First-principles data

## CrMnSb2O8 (Cmmm, orthorhombic), Mn_Sb^{0}, supercell of 24 atoms
M11 results
remark: not the ground state; doubtful
computed largest energy gap near the Fermi level: 0.409 eV
computed energy gap between occupied and unoccupied states: 0.000 eV

## HfNH (F-43m, cubic), As_N, x_As = 7.69%
DSH results
computed largest energy gap near the Fermi level: 2.330 eV
computed energy gap between occupied and unoccupied states: 2.330 eV

## Ba2Sr2P2O (I4/mmm, tetragonal)
DFT (r2SCAN) results
formation enthalpy: -1.81 eV atom⁻¹

## La2NiN2 (I4/mmm, tetragonal), Ni_N^{0}, supercell of 25 atoms
DFT (r2SCAN) results
largest displacement of a host atom: 0.183 angstrom

## SrRh2SiGe (Cmme, orthorhombic), Sb_Si, site fraction 1/6
DFT (r2SCAN) results
near-Fermi-level density of states (DOS, window half-width ≈ 0.4 eV): 0.514 states/eV per atom

## BaIrNiZn (R3m, rhombohedral), (11-20) surface, 8.5 Å slab
hybrid DFT (HSE06) results
near-Fermi-level density of states (DOS, window half-width ≈ 0.2 eV): 0.406 states/eV per atom

## Y3CoTe (P2_1/m, monoclinic), (010) surface, 3.9 Å slab
vdW-DF-cx results
remark: doubtful: it includes the strain energy of another functional's geometry
E_surf: 1.38 J/m²

## InGaSe3 (C2/m, monoclinic), two-dimensional crystal, layer number N = 1
EV93 results
computed band gap: 1.63 eV

## Sc3Hf3MnTe2 (P-62m)
DFT-PBEsol results
net magnetization: 0.11 Bohr magnetons per atom

## HgInPSe (R3m), (11-20) surface, 8.4 Å film
PET-OMat-S (machine-learned potential) results
E_surf: 0.31 J/m²

## La3ZnO6 (Cmc2_1, orthorhombic), Zn_La^{0} (site 1 of 2), supercell of 40 atoms
DFT (r2SCAN) results
near-Fermi-level density of states (DOS, window half-width ≈ 0.4 eV): 0.955 states/eV per atom

## V3SnO8 (P2), neutral O vacancy (site 3 of 4), 24-atom cell, from the pure elements
hybrid DFT (HSE06) results
remark: doubtful: it includes the strain energy of another functional's geometry
defect formation enthalpy ΔH_f: 3.28 eV

## Ca4La2As3O2 (I4/mmm, tetragonal), (101) surface, 13.3 Å slab
DFT (r2SCAN) results
near-Fermi-level density of states (DOS, window half-width ≈ 0.2 eV): 0.329 states/eV per atom

## LaYMg2Cd4 (P4/mmm)
vdW-DF-cx results
remark: doubtful: it includes the strain energy of another functional's geometry
formation enthalpy: -0.34 eV atom⁻¹

## MgZn2S2Se (Cm), As substituting for S (next to 1 Mg and 3 Zn), 1 in 12
GW (G0W0@r2SCAN) results
computed largest energy gap near the Fermi level: 1.884 eV
computed energy gap between occupied and unoccupied states: 1.155 eV

## ScCr2Te4 (C2/m)
TASK results
near-Fermi-level density of states (DOS, window half-width ≈ 0.2 eV): 0.321 states/eV per atom
spin polarization near the Fermi level: 99.94 %
maximum local spin moment: 3.784 μB

## CdHg2ZnTe4 (P-42m, tetragonal), Mg_Zn, site fraction 1/4
DFT (r2SCAN) results
substitution energy E_sub: -1.00 eV

## TlI3 (Pnma, orthorhombic)
HSE12 results
computed lowest direct bandgap: 2.942 eV

## CaMgAu4In2 (R-3m, rhombohedral), (11-20) surface, 7.1 Å slab
DFT-PBEsol results
computed band gap: 0.00 eV

## Pb5SnS3Se3 (P3m1, trigonal), N_S (site 1 of 3), site fraction 1/9
DFT (r2SCAN) results
computed largest energy gap near the Fermi level: 0.484 eV
computed energy gap between occupied and unoccupied states: 0.000 eV

## L12 NbRu3 (Pm-3m), Ge substituting for Nb, 12.5% Ge
hybrid DFT (HSE06) results
near-Fermi-level density of states (DOS, window half-width ≈ 0.4 eV): 0.818 states/eV per atom

## SrCaCr2O8 (I-4m2), (100) surface, 3.7 Å film
hybrid DFT (HSE06) results
EA: 3.62 eV

## MgZrRh (Pnma, orthorhombic), Ir_Rh, site fraction 1/8
DFT (r2SCAN) results
lattice constant a: 5.619 angstrom
lattice constant b: 4.728 angstrom
length of lattice vector c: 8.204 angstrom
avg. dopant–NN distance (8 neighbors): 2.811 angstrom
change in cell volume per atom: -0.018 %

## ilmenite-type ZnSnO3 (R-3, rhombohedral), Ta_Sn, site fraction 1/8
PBEsol+U results
computed largest energy gap near the Fermi level: 1.337 eV
computed energy gap between occupied and unoccupied states: 0.000 eV
experiment: undoped ZnSnO3 (R-3): optical gap = 3.7 eV (at an unstated temperature, by optical absorption)

## Sr3Au2Ga4 (C2/m, monoclinic)
DFT-PBEsol results
average volume per atom: 23.9 Å3/atom

## CsAuTe2Se (C2/c, monoclinic), (100) surface, 9.7 Å slab
hybrid DFT (HSE06) results
ionization energy: 4.80 eV

## C15 TiCo2 (Fd-3m, cubic), Au_Co, site fraction 1/16
vdW-DF2 results
remark: doubtful: it includes the strain energy of another functional's geometry
substitution energy E_sub: 1.42 eV

## KNiAu3C6N6 (P312, trigonal)
hybrid DFT (HSE06) results
computed largest energy gap near the Fermi level: 2.932 eV
computed energy gap between occupied and unoccupied states: 2.932 eV
maximum local spin moment: 1.723 μB

## Sc3RhNi2Sn3 (P-62m, hexagonal)
r2SCAN+rVV10 results
computed band gap: 0.00 eV

## Ba2As (Fm-3m, cubic), (110) surface, 10.9 Å slab
DFT (r2SCAN) results
mean nearest-neighbour (NN) spacing: 3.326 angstrom
film thickness (nucleus to nucleus): 8.352 angstrom
minimum atomic pair distance r_min: 3.325 angstrom

## SbAsO3 (P2_1/c, monoclinic)
HSE06+D3 results
avg. interlayer spacing: 6.643 angstrom

## SrLaGa2 (P-1, triclinic), Sr_i^{0}, supercell of 32 atoms
DFT (r2SCAN) results
largest displacement of a host atom: 0.537 angstrom